- Y20Si11Bi [#38]: r²SCAN calculated Eg 0.00 eV
- CoSnF6 [#148]: HSE calculated Eg 4.09 eV
- Mg2ZnSe2S [Cmc21]: DD-r²SCANH with spin-orbit coupling calculated Eg 4.29 eV
- BaBi2O4 [#12]: DD-r²SCANH with spin-orbit coupling calculated Eg 4.73 eV
- ordered inverse spinel Zn2TiO4: HSE calculated Eg 4.16 eV; vs expt.: Zn2TiO4 (cubic inverse spinel, Fd-3m): optical gap = 3.56 eV (direct Tauc plot, phase assigned within multiphase powder, diffuse reflectance Tauc plot)
- Co16Ge7VO32 [#215]: HSE calculated Eg 2.45 eV
- CoP [Pnma]: GGA-PBEsol calculated Eg 0.00 eV
- Zn2OS [I-42d]: HSE calculated Eg 2.56 eV; vs expt.: ZnO0.5S0.5 (alloy): band gap = 2.6 eV (film)
- TmRuZn [#62]: r²SCAN (remark: 4f levels left out) calculated Eg 0.00 eV
- Sr2AlSbO6 [#225]: HSE calculated Eg 4.24 eV
- MgGeO3 ilmenite: HSE calculated Eg 6.00 eV; vs expt.: MgGeO3 (Pbca): optical gap = 5.68 eV (polycrystal, 295 K, diffuse reflectance)
- La6CoIn2 [#12]: r²SCAN calculated Eg 0.00 eV
- orthorhombic Y2TiO5 [Pnma]: HSEsol calculated Eg 5.27 eV
- MgAuO2 [#65]: r²SCAN calculated Eg 0.00 eV
- Hg2Nb2O7 [#227]: HSE calculated Eg 2.05 eV; vs expt.: band gap = 1.8 eV
- Cd16Zn7SnSe16S8 [P1], no spin: HSEsol calculated Eg 1.23 eV